compound & system & functional & calculated band gap [eV] & measured \\
\hline
Cs3Bi2Br9 perovskite & (0001) in-plane biaxial strain of +1.5% & mTASK & 3.85 & unstrained Cs3Bi2Br9 (layered vacancy-ordered perovskite, P-3m1): optical gap 2.46 eV (powder, UV-vis reflectance) \\